{"formula": "tetragonal Cu₃AsS₄", "case": "under biaxial strain of -1.2% in the (100) plane", "xc": "DFT (PBEsol)", "volume [Å³ per atom]": 17.7, "experimental value": "unstrained Cu3AsS4 (Pmn21): volume 18.27 Å³/atom (diffraction)"}
{"formula": "Nb₃VO₁₀", "sg": "P1", "case": "(001)-plane biaxial strain: +1.6%, cell clamped out of plane", "xc": "hybrid DFT (HSE06)", "calculated smallest direct gap [eV]": 3.504}
{"formula": "Hf₃TiRu₂", "sg": "Amm2", "xc": "PBEsol+DMFT", "largest lasting moment of a d shell in the paramagnet [μB]": 0.137, "largest instantaneous moment of a d shell [μB]": 1.591, "mass enhancement of the quasiparticles": 1.072}
{"formula": "PtCu₆", "sg": "R3̄", "case": "constrained to the NiCu₆ lattice", "xc": "HISS", "density of states within about 0.2 eV of the Fermi level [states/eV per atom]": 0.215}
{"formula": "SrYMg₄Pt₂", "sg": "Amm2", "xc": "DFT (r2SCAN)", "density of states within about 0.2 eV of the Fermi level [states/eV per atom]": 0.553}
{"formula": "strontium boride", "sg": "Pm3̄m", "xc": "optB88-vdW", "volume [Å³ per atom]": 10.5}
{"formula": "Ag₅Al₆", "sg": "Immm", "case": "under 1.5 GPa pressure", "xc": "DFT (PBEsol)", "volume [Å³ per atom]": 16.5}
{"formula": "TaPt", "sg": "Pm3̄m", "xc": "mBEEF", "volume [Å³ per atom]": 16.3}
{"formula": "SnSTe", "sg": "P2₁/m", "xc": "r2SCAN+rVV10", "shortest distance from Sn to another atom [Å]": 2.604}
{"formula": "ZnN₆", "sg": "C2", "case": "(001)-plane biaxial strain: -3%, cell clamped out of plane", "xc": "hybrid DFT (HSE06)", "remark": "doubtful", "mean electron mass [electron masses]": 1.29}
{"formula": "Rb2InBiI6", "sg": "R3", "xc": "hybrid DFT (HSE06)", "calculated band gap [eV]": 1.67}
{"formula": "Mg2ScBiO6", "sg": "R3", "xc": "MS0", "hole mass (harmonic mean over directions) [m_e]": 2.429}
{"formula": "ScHfAu₄Si₂", "sg": "Amm2", "case": "constrained to the ScHfPt₄Si₂ lattice", "xc": "hybrid DFT (HSE06)", "density of states within about 0.2 eV of the Fermi level [states/eV per atom]": 0.208}
{"formula": "LiLuCl₄", "sg": "I4₁/a", "xc": "hybrid DFT (HSE06)", "remark": "doubtful", "hole mass (harmonic mean over directions) [m_e]": 1.027}
{"formula": "C₁₆H₄Cl₄N₄", "sg": "P1̄", "case": "under biaxial strain of +0.5% in the (010) plane", "xc": "HSE06+D3(BJ)", "calculated band gap [eV]": 2.27}
{"formula": "B₂PAs", "sg": "R3m", "case": "under biaxial strain of -2.4% in the (101̄0) plane", "xc": "hybrid DFT (HSE06)", "calculated band gap [eV]": 1.47}
{"formula": "C₁₈H₁₀Cl₂O₂Se₂", "sg": "P1̄", "case": "under 4 GPa pressure", "xc": "rVV10", "volume [Å³ per atom]": 9.7}
{"formula": "C₃₂H₃₀O₈S₂", "sg": "P1̄", "case": "under 1.5 GPa pressure", "xc": "r2SCAN+D3(BJ)", "remark": "doubtful: the cell isn't fully relaxed", "volume [Å³ per atom]": 8.6, "experimental value": "C32H30O8S2 (P-1) at ambient pressure: volume 9.78 Å³/atom (100 K, diffraction)"}
{"formula": "silver thioaluminate", "sg": "Pna2₁", "case": "+3% [001] uniaxial strain", "xc": "optB88-vdW", "mean electron mass [electron masses]": 0.22}
{"formula": "ZrTa₃C₂", "sg": "C2/m", "xc": "PET-MAD-S 1.6 (machine-learned potential)", "bulk modulus [GPa]": 207}
{"formula": "LaYRh₂In₄", "sg": "C2/m", "case": "under 3 GPa pressure", "xc": "optPBE-vdW", "calculated band gap [eV]": 0.00}
{"formula": "Zr₂Al₃Ni", "sg": "R3̄m", "xc": "hybrid DFT (HSE06)", "volume [Å³ per atom]": 16.5}
{"formula": "Na₂ThF₆", "sg": "Immm", "xc": "DFT (r2SCAN)", "energy of formation [eV per atom]": -3.81}
{"formula": "Fr₂AsOF₅", "sg": "I4mm", "case": "-1.6% [110] uniaxial strain", "xc": "r2SCAN+D4", "remark": "doubtful", "hole mass (harmonic mean over directions) [m_e]": 2.604}
{"formula": "Hg₃Cd₅S₇Se", "sg": "P3m1", "xc": "B1WC", "calculated band gap [eV]": 1.10}
{"formula": "dipotassium hexabromoplatinate", "sg": "P4/mnc", "case": "under biaxial strain of +1.5% in the (001) plane", "xc": "HSE06@PBE", "calculated band gap [eV]": 2.31}
{"formula": "MgCoPt₂B", "sg": "P4/mmm", "xc": "PET-OMat-S (machine-learned potential)", "remark": "doubtful: the cell is unstable against strain in DFT", "elastic constant C11 [GPa]": 350.8, "elastic constant C12 [GPa]": 84.07, "elastic constant C13 [GPa]": 85.09, "elastic constant C33 [GPa]": 271.9, "elastic constant C44 [GPa]": 59.77}
{"formula": "CoPd₄Zn", "sg": "P4/mmm", "case": "under 6 GPa pressure", "xc": "DFT (PBEsol)", "calculated band gap [eV]": 0.00}
{"formula": "RbMg₄PAs₂", "sg": "P4/mmm", "case": "constrained to the CsMg₄PAs₂ lattice", "xc": "DFT (r2SCAN)", "shear modulus (Hill average) [GPa]": 14.70, "Young's modulus (Hill average) [GPa]": 37.12, "elastic constant C11 [GPa]": 85.06, "elastic constant C12 [GPa]": 11.67, "elastic constant C13 [GPa]": 5.14}
{"formula": "Fe₃RhSi₄", "sg": "R3", "xc": "hybrid DFT (HSE06)", "remark": "doubtful", "shear modulus (Hill average) [GPa]": 105.4, "Young's modulus (Hill average) [GPa]": 262.4, "elastic constant C11 [GPa]": 309.1, "elastic constant C12 [GPa]": 96.54, "elastic constant C13 [GPa]": 99.69, "elastic constant C33 [GPa]": 332.6}
{"formula": "CsRbO8BrCl", "sg": "R3m", "xc": "DFT-LDA", "volume [Å³ per atom]": 16.9}
{"formula": "LaRu₃B₂", "sg": "P6/mmm", "xc": "PET-OMat-S (machine-learned potential)", "volume [Å³ per atom]": 13.7, "experimental value": "volume 13.63 Å³/atom (diffraction)"}